Simulation summary

Experimentally, Li2ZrO3 (C2/c) has a smallest direct gap of 5.5 eV (powder, UV-vis diffuse reflectance). With r2SCAN+D4, we obtain for monoclinic lithium zirconium oxide a computed band gap of 4.5 eV.
Calculations on Mg3SiSe4Br2 (space group Pnma) with HSE06 yield a computed band gap of 3.8 eV.
Calculations on Cd2SeS2I2 (space group Amm2) with HSE06 yield a computed band gap of 2.2 eV.
Calculations on LiBePS4 (space group I-4) with HSE06 yield a computed band gap of 3.8 eV.